Calculations on RbLiGd2S4 (space group Cmcm) with r²SCAN+rVV10 yield a formation energy from the elements of -2.12 eV per atom.

Calculations on cubic TlBF4 (space group Fm-3m) with r2SCAN yield a V/N of 18.5 Å³/atom. As measured, TlBF4 (Pnma) has a volume of 16.17 Å³/atom (diffraction).